Simulation summary

| Compound | Space group | System | expt. | Method | Remark | Result |
|---|---|---|---|---|---|---|
| PbSi5N8 | R-3m | +1.5% biaxial strain in the (0001) plane | - | DFT-PBEsol | - | lowest ω_opt(Γ) (< 0 if imaginary) 121.2 1/cm |
| Nb2Mo2Se7Te | Pm | - | - | DFT (LDA) | - | calculated band gap 0.00 eV |
| kyanite (Al2SiO5) | P-1 | +3% uniaxial strain along [001] | - | DFT-r2SCAN | - | hole effective mass (harmonic mean over directions) 2.382 mₑ; σ (uniaxial, tension positive) 9.246 GPa |
| Sc2AlBiO6 | R3 | R3 order with 38% unlike pairs | - | DFT-PBEsol | - | mean atomic volume 11.7 Å³/atom |
| 24R-silicon carbide | - | +1% biaxial strain in the (0001) plane | unstrained SiC (phase not stated): hole mass = 1 m_e (mean value) | DFT (LDA) | - | hole effective mass (harmonic mean over directions) 0.636 mₑ |
| CuInSi | I4mm | - | - | rev-vdW-DF2 | - | mean atomic volume 17.4 Å³/atom |
| AlB2N3 | Amm2 | - | - | rev-vdW-DF2 | - | cell parameter a 6.320 angstrom; b-axis lattice constant 2.674 angstrom; lattice parameter c 14.39 angstrom; mass per unit volume 2.475 g/cm3; avg. NN distance rNN 1.496 angstrom |
| Al3P2As | P3m1 | - | - | PET-OMat-S (machine-learned potential) | - | elastic modulus C44 38.94 GPa |
| SrCaHfZrO6 | F-43m | - | - | r2SCAN+rVV10 | - | me* 0.51 mₑ |
| InAlPSb | R3m | +2.4% biaxial strain in the (0001) plane | - | DFT-PBEsol | - | calculated band gap 0.00 eV |
| Al6N5P | Cm | - | - | DFT-HSE06 | - | calculated smallest valence-to-conduction band gap at the same k-point 1.631 eV |
| Tl2VCS | P-6m2 | - | - | RPBE | - | DOS within ~0.2 eV of EF 0.514 states/eV per atom; DOS spin polarization near EF 73.84 %; maximum local spin moment 1.040 μ_B |
| MnCo7 | P4/mmm | -2.4% biaxial strain in the (001) plane | - | PET-OMat-S (machine-learned potential) | - | mean atomic volume 10.7 Å³/atom |
| Ge3Si5C4 | Pm | - | - | DFT-r2SCAN | - | ΔEf 0.57 eV per atom |
| Y2InGaO6 | R3 | - | - | MACE-MPA-0+D3(BJ) (machine-learned potential) | - | elastic modulus C44 58.84 GPa; Hill-averaged Poisson ratio 0.329; polycrystalline longitudinal elastic wave velocity vl 6.331 km s⁻¹; shear sound speed (polycrystalline) 3.196 km s⁻¹; Debye temperature from elastic constants 453.5 K |
| LiAgSe | P4/nmm | +2% biaxial strain in the (001) plane | - | DFT-PBEsol | - | out-of-plane strain normal to (001) -1.691 % |
| Ge2SSe | P21/m | +1.5% shear strain between [100] and [010] | unstrained Ge2SSe (alloy, Pnma): smallest direct gap = 1.38 eV (polarised absorption and photoreflectance) | rev-vdW-DF2 | - | calculated smallest valence-to-conduction band gap at the same k-point 1.102 eV |
| Ru2GeSi | P21 | - | - | DFT-r2SCAN | - | ΔEf -0.45 eV per atom |
| ruthenium (Ru) | - | at 6 GPa | Ru (P63/mmc) at ambient pressure: volume = 13.57 Å³/atom (diffraction) | EAM (force field) | - | mean atomic volume 13.4 Å³/atom |
| CoCuAl2 | P4/mmm | - | - | r2SCAN+rVV10 | - | ΔEf -0.38 eV per atom |
| NiSb2 | Pnnm | - | volume = 19.00 Å³/atom (diffraction) | MACE-MPA-0 (machine-learned potential) | - | mean atomic volume 21.6 Å³/atom |
| Hf2ZrS6 | C2/m | +3% biaxial strain in the (001) plane | - | HSE06@PBE | - | calculated band gap 1.87 eV |
| HgZnS2 | R3m | +3% biaxial strain in the (0001) plane | - | DFT (LDA) | without LO-TO splitting | maximum zone-center phonon frequency (no LO-TO splitting) 331 1/cm |
| rutile titanium dioxide | P42/mnm | +1.5% biaxial strain in the (110) plane | - | DFT (LDA) | - | out-of-plane strain normal to (110) -0.551 % |